DFT results

monoclinic LaAlTa2Se8 (lanthanum aluminum tantalum selenide) in C2, no. 5 / HSE06@PBE / computed E_g (direct): 1.302 eV
monoclinic ordered Ge0.25Si0.75C in Cm, no. 8 / GFN1-xTB (tight binding) / computed E_g (direct): 3.221 eV
hexagonal LiBaP (lithium barium phosphide) in P-62m, no. 189, (0001)-plane biaxial strain: +1.6% / HSE06 / computed E_g (direct): 1.365 eV
coccinite (HgI2), (001)-plane biaxial strain: +1.2% / PBEsol0 / computed E_g (direct): 2.519 eV; vs experiment: unstrained HgI2 (tetragonal, P42/nmc): band gap 2.13 eV (298 K)
rhombohedral ordered Mg0.5Zn0.5O in R-3m, no. 166 / HSE06@PBE / computed E_g (direct): 4.846 eV; vs experiment: Mg0.5Zn0.5O (alloy, P63mc): band gap 4.5 eV (film)
monoclinic ordered KSn0.5Ge0.5Cl3 in Pm, no. 6 / HSE06@PBE / computed E_g (direct): 3.947 eV
orthorhombic ordered Si0.5Ge0.5 in Pmma, no. 51, +2.4% (100) biaxial strain, out-of-plane dimension fixed / WC (remark: doubtful: the gap is so narrow that the bands may be crossed or inverted) / computed E_g (direct): 0.535 eV
β-quartz GeO2 in P6222 / HSE06@PBE / computed E_g (direct): 4.925 eV; vs experiment: GeO2 (rutile, P42/mnm): band gap 4.68 eV (10 K, optical absorption)
orthorhombic BiSbO4 in Cmmm, no. 65, under 4 GPa / GW (G0W0 from PBE) / computed E_g (direct): 2.743 eV
Cd4S3Se in P-43m, -1% uniaxial strain along [110] / HSE06@PBE / computed E_g (direct): 1.664 eV
tetragonal CaGa2ZrO6 (calcium gallium zirconium oxide) in I-42m, no. 121, under 5 GPa / PBE0@PBE / computed E_g (direct): 5.444 eV
hexagonal AlBN2 in P-6m2, no. 187 / vdW-DF / computed E_g (direct): 2.343 eV
3C-SiC in F-43m, -2% biaxial strain in the (111) plane / GW (G0W0 from PBE) / computed E_g (direct): 5.468 eV; vs experiment: unstrained SiC (3C, F-43m): smallest direct gap 6.0 eV (298 K)
tetragonal ZrO2 / PBEsol (remark: doubtful) / computed E_g (direct): 4.095 eV; vs experiment: ZrO2 (tetragonal, P42/nmc): smallest direct gap 5.87 eV (film, nanostructure, 5 nm layers in Al2O3 nanolaminate, Al2O3 absorption subtracted, optical transmission and reflection)
rhombohedral Cu3AsS3 in R3c, no. 161 / PBE0 / computed E_g (direct): 3.103 eV; vs experiment: Cu3AsS3 (I-43m): band gap 1.0 eV (approximate)
tetragonal SnZnO2 (tin zinc oxide) in P4mm, no. 99, under 6 GPa / revTPSS / computed E_g (direct): 1.234 eV
Si2CN4 in Aea2 / PBEsol / computed E_g (direct): 4.301 eV
ordered W0.5Mo0.5S2, nanosheet, under an in-plane biaxial strain of +2.25% / PBEsol+SOC / computed E_g (direct): 1.431 eV
trigonal Sr3HfTi2O9 (strontium hafnium titanium oxide) in P-3m1, no. 164, (0001)-plane biaxial strain: +1.5% / HSE06 / computed E_g (direct): 3.894 eV
α-Pb3V2O8 in C2, no. 5 / HSE06 / computed E_g (direct): 3.959 eV
LaPb2NbO6 in Amm2 / HSE06@PBE / computed E_g (direct): 4.201 eV
tetragonal ScSi2TaO8 in I-4m2, no. 119, uniaxial strain ε = +1% along [001] / HSE06 / computed E_g (direct): 5.460 eV
zinc-blende GaN in F-43m, no. 216, uniaxial strain ε = +1.5% along [111] / GW (G0W0 from PBE) / computed E_g (direct): 2.452 eV; vs experiment: unstrained GaN (cubic, F-43m): band gap 3.3 eV
monoclinic ordered Si0.5Sn0.5 in Cm, no. 8, +2% (001) biaxial strain, out-of-plane dimension fixed / PBE0 (remark: doubtful: the step to a band edge, which was taken from another method's bands, may not hold here) / computed E_g (direct): 1.131 eV
trigonal ordered AlAs0.5P0.5 in P3m1, no. 156, +3% (10-10) biaxial strain, out-of-plane dimension fixed / GLLB-SC / computed E_g (direct): 2.988 eV
tetragonal YTaO4 (yttrium tantalum oxide) in I-4m2, no. 119 / r²SCAN / computed E_g (direct): 3.600 eV; vs experiment: YTaO4 (C2/c): optical gap 5.0 eV (single crystal, absorption edge from Tauc plots of polarized transmittance)
SnSi4C5 in R3m / PBE+D3 / computed E_g (direct): 2.719 eV
rhombohedral MgO2 (magnesium oxide) in R-3m, no. 166 / GW (G0W0 from PBE) / computed E_g (direct): 5.337 eV; vs experiment: MgO2 (Pa-3): optical gap 4.41 eV (nanostructure, UV-Vis absorption)
antiperovskite Ca3SbN, uniaxial strain ε = +1% along [110] / PBE / computed E_g (direct): 0.414 eV
Pb2SnTiO6 in P4mm / HSEsol / computed E_g (direct): 3.436 eV
monoclinic SnSi2O6 in C2, no. 5 / PBE / computed E_g (direct): 3.586 eV
monoclinic LaScSi2O7 in C2, no. 5 / HSE06 / computed E_g (direct): 6.713 eV